Calculations on a (11-20)-oriented MgSc4AgZn2 surface (space group R-3m, rhombohedral) (9.6 Å thick) with HSEsol yield a computed band gap of 0.00 eV.
With DFT-HSE06, we obtain for the (001) surface of ZrGe (space group Pnma) (13.4 Å film) a computed band gap of 0.00 eV. In the lab, bulk ZrGe (Pnma) shows a band gap of 0 eV (metallic, no gap).
Calculations on a (100)-oriented Ca2HfO4 surface (space group Pbam, orthorhombic) (14.2 Å thick) with r2SCAN+SOC yield a computed band gap of 2.87 eV.
With DFT-HSE06, we obtain for the (110) surface of Pt5Al (space group P4/mmm) (9.8 Å film) a computed band gap of 0.00 eV.
With DFT-PBEsol, we obtain for Cu2SnSiF12 (space group P-1) (remark: doubtful: this method may have relaxed the cell to another structure than the given one) a computed band gap of 0.17 eV.
Calculations on a (11-20)-oriented In3AlAs2Sb2 surface (space group P3m1, trigonal) (8.8 Å thick) with DFT-r2SCAN yield a computed band gap of 1.38 eV.
Calculations on a (100)-oriented YPd3Au4 surface (space group Immm, orthorhombic) (7.9 Å thick) with DFT-HSE06 yield a computed band gap of 0.00 eV.
Calculations on a (110)-oriented Ti5RuFe4 surface (space group P4/mmm, tetragonal) (4.2 Å thick) with DFT-HSE06 yield a computed band gap of 0.00 eV.
With DFT (LDA), we obtain for a (100)-oriented Ag3Sn surface (space group I4/mmm, tetragonal) (4.2 Å thick) a computed band gap of 0.00 eV. Experimentally, bulk Ag3Sn (Pmmn) has a band gap of 0 eV (a metal, no gap).
With DFT-HSE06, we obtain for a (110)-oriented Fe3Co2Pt4Ni surface (space group Pmm2, orthorhombic) (8.6 Å thick) a computed band gap of 0.00 eV.
Calculations on BiSbP2S2 (space group P1, triclinic) with evGW@r2SCAN yield a computed band gap of 1.59 eV.
With DFT (LDA), we obtain for a (100)-oriented Zr2Co2Al surface (space group Immm, orthorhombic) (4.0 Å thick) a computed band gap of 0.00 eV.
Calculations on CuSn3O4 (space group I4mm, tetragonal) with r2SCAN+D3(BJ) yield a computed band gap of 0.00 eV.
With DFT-HSE06, we obtain for Co2Ag3Cu (space group P3m1, trigonal) a computed band gap of 0.00 eV.
With HSE03, we obtain for a (110)-oriented YHf4Ru5 surface (space group P4/mmm, tetragonal) (4.6 Å thick) a computed band gap of 0.00 eV.
Calculations on the (100) surface of Mn4Co3Ni (space group I4/mmm) (10.0 Å film) with HSE12 yield a computed band gap of 0.00 eV.
With HISS, we obtain for a (10-10)-oriented Ti2CoGa3 surface (space group P63/mmc, hexagonal) (13.0 Å thick) a computed band gap of 0.00 eV.
With PBEsol+DMFT, we obtain for the (11-20) surface of VW2CN2 (space group P-6m2) (5.7 Å film) a computed band gap of 0.00 eV.
With DFT-HSE06, we obtain for CsRb4Br5 (space group Immm) a computed band gap of 5.37 eV.
Calculations on Pd2Cu2Sn (space group C2/m) with DFT-HSE06 yield a computed band gap of 0.00 eV.
Calculations on a film with its surfaces parallel to the (110) planes of Pd2AuBi (thickness ≈ 9 Å, Cu substituted for the outermost Au) with HSE12s yield a computed band gap of 0.00 eV.
Calculations on a (010)-oriented NbCoB2 surface (space group Pnma, orthorhombic) (4.7 Å thick) with DFT-PBEsol yield a computed band gap of 0.00 eV.
With DFT-HSE06, we obtain for a (010)-oriented Sc6Te3SeS2 surface (space group C2/m, monoclinic) (17.4 Å thick) a computed band gap of 0.00 eV.
Calculations on InAl4N5 (space group I-4, tetragonal) with PBEsol+D3 yield a computed band gap of 3.04 eV. When Al0.8In0.2N (alloy, P63mc) is measured, the band gap is 4.44 eV (film, in the basal plane, 300 K, spectroscopic ellipsometry).
With DFT-PBEsol, we obtain for Ag2In2SSe3 (space group C2, monoclinic) a computed band gap of 0.00 eV.
With HSE06+D3(BJ), we obtain for a 2D sheet of NbSn3S8 (space group C2/m, monoclinic) (2-layer-thick film) a computed band gap of 0.00 eV.
Calculations on a 2D sheet of SiTe2 (space group P21/c, monoclinic) (1L nanosheet) with DFT-PBEsol yield a computed band gap of 1.48 eV.
Calculations on Pd6Ga8Al (space group R-3, rhombohedral) with HISS yield a computed band gap of 0.00 eV.
With PBEsol+DMFT, we obtain for the (110) surface of Co2PtCu2 (space group Immm) (4.2 Å film) a computed band gap of 0.00 eV.
With DFT-r2SCAN, we obtain for a (100)-oriented BaAgSeF surface (space group P4/nmm, tetragonal) (4.3 Å thick) a computed band gap of 1.57 eV.
With HSE06+D3(BJ), we obtain for ZrSn2TiTe8 (space group C2/m, monoclinic) a computed band gap of 0.00 eV.
Calculations on a (11-20)-oriented PdAu3Sn6 surface (space group P3m1, trigonal) (4.5 Å thick) with DFT-r2SCAN yield a computed band gap of 0.00 eV.